* Cu2AlGaO4 (P-3m1, no. 164), -3% biaxial strain in the (0001) plane: HSE06 hybrid DFT theoretical smallest direct gap 3.878 eV
* YInN2 (P3m1, no. 156), on the lattice of ScInN2: GW (G₀W₀@PBE) theoretical smallest direct gap 1.756 eV
* CsAuCuBr3 (Ama2, no. 40), on the lattice of CsAuCuI3: HSE06+D3(BJ) theoretical smallest direct gap 2.235 eV
* lead titanate (R32, no. 155), on the lattice of PbSnO3: HSE06 hybrid DFT theoretical smallest direct gap 1.628 eV
* zinc-blende boron antimonide: DFT (PBEsol) theoretical smallest direct gap 2.841 eV
* CaMgAsI (Pmm2, no. 25), +1.5% biaxial strain in the (001) plane: LAK theoretical smallest direct gap 1.986 eV
* Mo2S3Se (P3m1, no. 156), +1.2% uniaxial strain along [1-100]: HSE06@PBE theoretical smallest direct gap 1.885 eV
* Zn4Sn2SiGeN8 (P1, no. 1), -2% biaxial strain in the (001) plane: DFT (PBE) theoretical smallest direct gap 1.256 eV
* Mg2CdZnO4 (P3m1, no. 156), at 6 GPa: HSE06+D4 theoretical smallest direct gap 2.546 eV
* SnSiC2 (P3m1, no. 156), -3% uniaxial strain along [0001], other dimensions held: DFT (PBEsol) theoretical smallest direct gap 2.045 eV
* HfGe2SiO8 (Pmmm), on the lattice of HfSn2SiO8: DFT (PBEsol) theoretical smallest direct gap 0.449 eV
* YTlO3 (R32, no. 155): GW (G₀W₀@PBE) theoretical smallest direct gap 1.986 eV
* TiOF2 (P4/mmm), at 6 GPa: DFT-LDA theoretical smallest direct gap 2.043 eV
* MgZn3O4 (I-42m), +2.4% biaxial strain in the (001) plane: PBE0@PBE theoretical smallest direct gap 3.720 eV [expt.: MgZn3O4 (alloy, P63mc): band gap 3.83 eV (film, optical absorption)]
* LiInBr2I2 (P2/m, no. 10), +2% biaxial strain in the (100) plane: GW (G₀W₀@PBE) theoretical smallest direct gap 3.095 eV
* hafnium oxide (Pca21, no. 29): DFT (PBEsol) theoretical smallest direct gap 4.558 eV [expt.: HfO2 (monoclinic, P21/c): smallest direct gap 5.61 eV (powder, 300 K, diffuse reflectance)]
* cotunnite (lead chloride) (Pnma, no. 62): HSE06 hybrid DFT theoretical smallest direct gap 5.043 eV [expt.: band gap 4.86 eV (orthorhombic, 5 K, from n=1 and n=2 excitons, assumed hydrogenic, exciton series)]
* spinel magnesium thioaluminate, +1% biaxial strain in the (001) plane: HSE06 hybrid DFT theoretical smallest direct gap 3.429 eV [expt.: unstrained MgAl2S4 (Pnma): band gap 4.14 eV (single crystal, 300 K, optical energy gap)]
* beta-cristobalite silica (Fd-3m, no. 227), +2.4% uniaxial strain along [111]: GW (G₀W₀@PBE) theoretical smallest direct gap 8.349 eV [expt.: unstrained SiO2 (P42/mnm): optical gap 8.75 eV (single crystal, 290 K, optical absorption threshold)]
* cobalt(II,III) oxide (Fd-3m, no. 227), at 1.5 GPa: DFT (PBEsol) theoretical smallest direct gap 0.183 eV
* alpha-SnSe (Pnma), -2.4% biaxial strain in the (100) plane: PBE0@PBE theoretical smallest direct gap 1.479 eV [expt.: unstrained SnSe (orthorhombic, Pnma): smallest direct gap 1.2 eV (300 K)]
* TlGa2As3 (I-4m2, no. 119), on the lattice of TlGa2P3: DFT-LDA (remark: doubtful: the gap is so narrow that the bands may be crossed or inverted) theoretical smallest direct gap 0.083 eV
* wurtzite cadmium telluride (P63mc, no. 186): DFT (PBE) theoretical smallest direct gap 0.611 eV [expt.: CdTe (P63mc): band gap 1.47 eV (film, UV-Vis absorption)]
* K6ZnTe4 (P63mc, no. 186), +1% biaxial strain in the (0001) plane: HSE06@PBE theoretical smallest direct gap 2.222 eV